First-principles data

r²SCAN predicts that SnInAg (Ima2, orthorhombic) has a volumetric mass density of 8.217 g/cm3, an average distance from In to its 15 nearest neighbors of 3.401 Å and an average distance from Sn to its 15 nearest neighbors of 3.402 Å. r²SCAN gives BiNiIn$_2$AgSb (C2, monoclinic) (under an applied pressure of 2 GPa) an a-axis length of 5.585 Å, a b-axis lattice constant of 9.817 Å, a c of 5.396 Å, a volumetric mass density of 9.393 g/cm3, a mean nearest-neighbour (NN) spacing of 2.843 Å and a shortest bond length from In to its first coordination sphere of 2.887 Å. r2SCAN+rVV10 gives GaPd (P2$_1$3, cubic) an average volume per atom of 14.6 Å3/atom. In the lab, it shows a volume of 14.68 Å³/atom (295 K, diffraction). WC gives GaAuZr (F-43m, cubic) an average electron effective mass of 0.34 m_e.